Calculated properties

Measurements on MnSe2 (Pa-3) find a = 6.428 Å (single crystal, single-crystal X-ray diffraction). r²SCAN+D4 gives pyrite-type MnSe2 (space group Pa-3) an a-axis length of 6.371 angstrom. In experiments on ZnF2 (P42/mnm), the shear modulus is 39.4 GPa, the Poisson's ratio is 0.341 (rutile, 298 K, Hill average of single-crystal constants, ultrasonic pulse), the C11 is 125.5 GPa, the C12 is 91.8 GPa and the C13 is 83 GPa. BLYP predicts that rutile ZnF2 has a shear modulus (isotropic average) of 33.0 GPa, an E (polycrystalline average) of 88.3 GPa, a Poisson coefficient ν in the isotropic approximation of 0.337, a single-crystal elastic constant C11 of 106 GPa, a single-crystal elastic constant C12 of 72.5 GPa and a single-crystal elastic constant C13 of 76.9 GPa. r2SCAN gives Hg6Cs2S7 (space group P42nm) a formation energy of -0.54 eV atom⁻¹. BLYP gives MnCu6La4S10 (space group P-1) a spin magnetic moment μ_S on the manganese atom of 4.21 μ_B. As measured, MoPbO4 (I41/a) has a formation enthalpy of -1060 kJ/mol (solution calorimetry). HSEsol gives wulfenite (MoPbO4) (space group I41/a) a formation energy of -1.80 eV atom⁻¹. Experiment gives CeO2 (Fm-3m) a volume of 13.18 Å³/atom (298 K, diffraction). optB86b-vdW gives ceria (CeO2) (space group Fm-3m) an average volume per atom of 13.4 Å3/atom. Measurements on ErSi (Cmcm) find a = 4.19, b = 10.35, c = 3.78 Å (diffraction, on the paper's own axes). OFR2 predicts that ErSi (space group Cmcm) has an a-axis length of 4.194 angstrom, a lattice parameter b of 10.355 angstrom and a c of 3.782 angstrom. HSE06 gives pyrite-type ZnS2 an average volume per atom of 17.7 Å3/atom. SCAN predicts that Zn2MoO7Te (space group P21) has a formation energy of -1.70 eV atom⁻¹. As measured, Li4GeS4 (Pnma) has a band gap of 4.13 eV (orthorhombic). r²SCANh predicts that thio-LISICON Li4GeS4 has a calculated direct band gap of 3.70 eV. As measured, RbCl (Fm-3m) has a shear modulus of 7.4 GPa (polycrystal, 298 K), a Young's modulus of 19 GPa (polycrystal, 298 K), a Poisson's ratio of 0.29 (cubic, polycrystal, 293 K), a C11 of 36.24 GPa (cubic, single crystal, 300 K) and a C12 of 6.153 GPa (NaCl type, single crystal, 298 K, adiabatic). revPBE+D3 predicts that rock-salt RbCl (space group Fm-3m) has a shear modulus (isotropic average) of 7.29 GPa, an E (polycrystalline average) of 18.6 GPa, a Poisson coefficient ν in the isotropic approximation of 0.278, a single-crystal elastic constant C11 of 34.8 GPa, a single-crystal elastic constant C12 of 3.5 GPa and a single-crystal elastic constant C13 of 3.5 GPa. B3LYP gives Sn2P2S6 (space group Pc) (r²SCAN-relaxed geometry) (remark: it relaxed far from the starting structure) a calculated direct band gap of 3.39 eV. In experiments on Mo3Si (Pm-3n), the volume is 14.58 Å³/atom (diffraction). OFR2 predicts that Cr3Si-type Mo3Si has an average volume per atom of 14.4 Å3/atom. In experiments on BaS (Fm-3m), the bulk modulus is 55.1 GPa (diamond-anvil powder XRD). LAK predicts that rock-salt BaS (space group Fm-3m) has an incompressibility of 46 GPa. When Rh (Fm-3m) is measured, the longitudinal speed of sound is 6.194 km/s (298 K), the transverse speed of sound is 3470 m/s and the Debye temperature is 512 K (compiled low-temperature limit). revTPSS predicts that Rh (space group Fm-3m) has a longitudinal acoustic velocity (v_L) of 6.51 km/s, a S-wave velocity V_S of 3.74 km/s and a θ_D of 516 K. Experiment gives HfCs2F6 (P-3m1) a = 6.39, c = 5 Å (hexagonal, powder, X-ray diffraction card). revPBE gives HfCs2F6 (space group P-3m1) an a-axis length of 6.677 angstrom and a c of 5.458 angstrom.